Calculated properties

cubic LuYCo4 (F-43m)
functional: PET-OMat-S (machine-learned potential)
formation energy from the elements: -0.24 eV per atom

cubic CaCo3Ir4O12 (Im-3)
functional: PBE+U
formation energy from the elements: -1.38 eV per atom

Ba3TaHf2O9 (P4/mmm)
functional: MACE-MPA-0 (machine-learned potential)
formation energy from the elements: -3.36 eV per atom

tetragonal Au2ZnSiS4 (I-42m), at p = 6 GPa
functional: r2SCAN meta-GGA
volumetric change: -6.328 %

trigonal ordered WSe0.5Te1.5 (P-3m1), P-3m1-type order, 20% pairs of dissimilar atoms
functional: PBE+D3(BJ)
mass density: 9.936 g/cc
⟨d_NN⟩: 2.665 Å
a-axis length: 3.443 Å
c lattice constant: 27.01 Å

trigonal Zn3In2S6 (P3m1), uniaxial strain ε = +2.25% along [1-100]
functional: rev-vdW-DF2
strain-induced change in total energy: 2.305 meV/atom
uniaxial tensile stress (negative in compression): 1.632 GPa

cubic Na2Cd3Se4 (P-43m)
functional: HSE06@PBE
theoretical lowest direct bandgap: 1.777 eV

hexagonal tantalum phosphide (TaP) (P6_3/mmc), at p = 5 GPa
functional: GGA-PBE
remark: without LO-TO splitting
maximum zone-center phonon frequency (no LO-TO splitting): 429 cm⁻¹
expt.: TaP (non-centrosymmetric body-centred tetragonal (NbAs type), I41md) at ambient pressure: highest zone-centre phonon 410.9 cm⁻¹ (single crystal, 300 K, polarized micro-Raman)

tetragonal ZrFeBC (P4mm)
functional: MACE-MPA-0 (machine-learned potential)
C44: 14.67 GPa

PdNi3GeSi3 (Pm), -2.25% biaxial strain in the (100) plane
functional: GGA-PBEsol
a-axis length: 5.442 Å
lattice parameter b: 3.295 Å
c lattice constant: 5.629 Å
mass density: 7.229 g/cc
⟨d_NN⟩: 2.306 Å
minimum first-shell coordination distance d_min of Ge: 2.290 Å

WHfV2O8 (Cmmm), on the lattice of WTiV2O8
functional: DFT-LDA
remark: doubtful
average DOS within approximately ±0.4 eV of the Fermi level: 0.548 states/eV per atom
spin polarization near the Fermi level: 26.27 %

monoclinic ZnN2H4Se (P2_1)
functional: DFT-LDA
volume per atom: 10.3 Å^3/atom

orthorhombic SnSi2O6 (C222), at p = 2.5 GPa
functional: SCAN
theoretical lowest direct bandgap: 3.986 eV

trigonal ordered Mg0.5Cd0.5Te (P3m1)
functional: PBE0@PBE
theoretical energy band gap: 2.77 eV

MnP-type palladium monosilicide, at p = 1.5 GPa
functional: GGA-PBEsol
average DOS within approximately ±0.2 eV of the Fermi level: 0.236 states/eV per atom

rhombohedral Zr2CN (R-3m), (0001) in-plane biaxial strain of +1%
functional: GGA-PBEsol
strain component in the direction normal to (0001): -0.641 %

trigonal Ga2AlN3 (P3m1), P3m1-type order, 17% pairs of dissimilar atoms
functional: PET-OMAD-S+D3(BJ) (machine-learned potential)
E_rel (reference: P3m1 ordering, 33% unlike pairs): -0.090 meV/atom

rhombohedral CTi3O8 (R3m)
functional: SevenNet-l3i5+D3(BJ) (machine-learned potential)
remark: without LO-TO splitting
maximum zone-center phonon frequency (no LO-TO splitting): 1192 cm⁻¹

scheelite-type NaO4I (I4_1/a), (001) in-plane biaxial strain of +1.5%
functional: GGA-PBE
conduction-band effective mass: 0.55 m₀

indium monoselenide (InSe), 2D slab, ε_biax = +1% in plane
functional: PET-MAD-S 1.6 (machine-learned potential)
strain-induced change in total energy: 1.479 meV/atom
mean in-plane stress (σ_xx + σ_yy)/2 (negative in compression): 0.661 N/m

tetragonal Ca2PdHgO4 (P4/mmm)
functional: DFT-LDA
volume per atom: 15.4 Å^3/atom

tetragonal InBSb2 (P-4m2)
functional: GGA-PBE
mass density: 5.787 g/cc
⟨d_NN⟩: 2.499 Å
a-axis length: 4.114 Å
c lattice constant: 6.257 Å
average distance from the B site to its 4 nearest neighbors: 2.400 Å

BaTiO3 (Amm2)
functional: GGA-PBE
theoretical energy band gap: 2.39 eV
expt.: BaTiO3 (tetragonal, P4mm): band gap 3.3 eV

Pb2Si3C3Sn2 (R3m), on the lattice of Ge2Si3C3Sn2
functional: r2SCAN meta-GGA
average DOS within approximately ±0.2 eV of the Fermi level: 0.295 states/eV per atom